PBEsol predicts that Co3Cu3Ni2 intermetallic (Pmm2, orthorhombic) has a density of 9.388 g/cm³, a mean distance to the nearest neighbour of 2.448 Å, a lattice constant a of 2.461 Å, a lattice constant b of 3.541 Å, a lattice constant c of 9.844 Å and a mean distance from the Cu site to its 12 nearest neighbours of 2.477 Å. LDA predicts that In2GaPAs2 (Immm, orthorhombic) (at 4 GPa) has a volume of 20 Å³ per atom. PBEsol gives the copper zinc cadmium oxide CuZn2CdO4 (Pm, monoclinic) a mean distance from the Cu site to its 4 nearest neighbours of 1.980 Å. r2SCAN+D3(BJ) predicts that ZrPtSi (Pnma) (+3% biaxial strain in the (001) plane) has a volume of 17 Å³ per atom. In experiments on unstrained ZrPtSi (Pnma), the volume is 16.17 Å³/atom (295 K, diffraction). PBE gives diniobium pentoxide (Cmmm, orthorhombic) a volume of 14 Å³ per atom. Experiment gives Nb2O5 (C2/c) a volume of 11.91 Å³/atom (diffraction). PBEsol gives the cadmium niobium antimonide CdNbSb2 (P3m1, trigonal) a density of states within about 0.2 eV of the Fermi level of 0.933 states/eV per atom and a mean Fermi velocity of 2.417 10⁵ m/s. WC gives NbTaCo6 intermetallic (P4/mmm, tetragonal) (remark: doubtful: it includes the strain energy of another functional's geometry) an energy of formation of -0.2 eV per atom. PBEsol gives As2Se5 (Fdd2) an energy of formation of 0.0 eV per atom.